Simulation summary

Ti2CrMnO6 (titanium chromium manganese oxide) (P1, No. 1) / r2SCAN / largest atomic spin magnetic moment 4.460 Bohr magnetons
Co2SiO5 (Cmc21, No. 36) / r2SCAN / largest atomic spin magnetic moment 2.770 Bohr magnetons
Bi2Fe2Al2O9 (bismuth iron aluminum oxide) (Pbam, No. 55) / r2SCAN / largest atomic spin magnetic moment 4.130 Bohr magnetons
intermetallic V2CrCo3Ga2 (Pn-3m, No. 224) / PBE / largest atomic spin magnetic moment 1.330 Bohr magnetons
intermetallic Ca3Co3Cu5Sn4 (Cc, No. 9) / PBE / largest atomic spin magnetic moment 0.960 Bohr magnetons
HgFeAl4Se8 (mercury iron aluminum selenide) (F-43m, No. 216) / r2SCAN / largest atomic spin magnetic moment 3.422 Bohr magnetons
CsVMo2O8 (cesium vanadium molybdenum oxide) (P-3m1, No. 164), +1.5% shear strain between [11-20] and [0001] / PBEsol / largest atomic spin magnetic moment 1.517 Bohr magnetons / strain-induced change in total energy 0.213 meV per atom / shear stress component 0.275 GPa
BaVCr2O7 (barium vanadium chromium oxide) (Pmmn, No. 59) / r2SCAN / largest atomic spin magnetic moment 2.010 Bohr magnetons
BaMnSb2 (I4/mmm) / HSE06 / largest atomic spin magnetic moment 4.338 Bohr magnetons [experiment: ordered moment = 3.95 μB (for Mn, at 4 K, by neutron diffraction, on a single crystal)]
cubic perovskite KNiF3 (Pm-3m), +2.4% uniaxial strain along [110] / HSEsol / largest atomic spin magnetic moment 1.765 Bohr magnetons [experiment: unstrained KNiF3 (perovskite, Pm-3m): ordered moment = 2.2 μB (for Ni)]
cubic perovskite lanthanum chromium oxide / PBEsol (remark: not the ground state) / largest atomic spin magnetic moment 2.204 Bohr magnetons [experiment: LaCrO3 (Pnma): ordered moment = 2.8 μB (powder, for Cr, neutron diffraction)]
Ba4CrRe2O12 (R-3m) / r2SCAN / largest atomic spin magnetic moment 2.700 Bohr magnetons
tetragonal BFO, +4.5% biaxial strain in the (001) plane / rev-vdW-DF2 / largest atomic spin magnetic moment 3.676 Bohr magnetons / strain-induced change in total energy 27.68 meV per atom / mean in-plane stress σ_∥ (positive = tensile) 6.878 GPa [experiment: unstrained BiFeO3 (rhombohedrally distorted perovskite, R3c): ordered moment = 4.11 μB (single crystal, for Fe)]
CrTaSe4, sheet, +1.6% uniaxial strain along a shortest lattice vector / HSEsol / largest atomic spin magnetic moment 3.047 Bohr magnetons
MnNiTi2O6 (manganese nickel titanium oxide) (R3, No. 146) / r2SCAN / largest atomic spin magnetic moment 4.470 Bohr magnetons
CoSr3Ge5O14 (P321, No. 150) / PBE+U / largest atomic spin magnetic moment 2.730 Bohr magnetons
Sr2TiMnO6 (strontium titanium manganese oxide) (P4/mmm, No. 123), -1% uniaxial strain along [100] / PBEsol (remark: not the ground state) / largest atomic spin magnetic moment 2.683 Bohr magnetons / strain-induced change in total energy 1.024 meV per atom / uniaxial tensile stress (negative in compression) -3.004 GPa
goethite (HFeO2) (Pnma), +1.5% biaxial strain in the (001) plane / PBE (remark: not the ground state) / largest atomic spin magnetic moment 3.829 Bohr magnetons / mean in-plane stress σ_∥ (positive = tensile) 1.192 GPa [experiment: unstrained HFeO2 (Pnma): ordered moment = 3.8 μB (powder, for Fe, quoted from Bocquet and Kennedy)]
chromium(III) tantalate (CrTaO4) (Cmmm, No. 65), -2% biaxial strain in the (001) plane / PBE / largest atomic spin magnetic moment 2.776 Bohr magnetons / strain-induced change in total energy 11.41 meV per atom / mean in-plane stress σ_∥ (positive = tensile) -8.144 GPa
Ag2Ni3VO8 (silver nickel vanadium oxide) (Cc, No. 9) / PBE+U / largest atomic spin magnetic moment 1.760 Bohr magnetons
Ni2Te3O9 (P63/m, No. 176) / r2SCAN / largest atomic spin magnetic moment 1.270 Bohr magnetons
intermetallic Gd3Co2Ni7 (R-3m, No. 166) / PBE+U / largest atomic spin magnetic moment 6.990 Bohr magnetons
iron orthotantalate (FeTaO4) (F222, No. 22) / PBEsol / largest atomic spin magnetic moment 3.736 Bohr magnetons [experiment: FeTaO4 (P42/mnm): ordered moment = 2.96 μB (for Fe, 77 K)]
MnAlO3 (manganese aluminum oxide) (P-1, No. 2) / mBJ / largest atomic spin magnetic moment 3.630 Bohr magnetons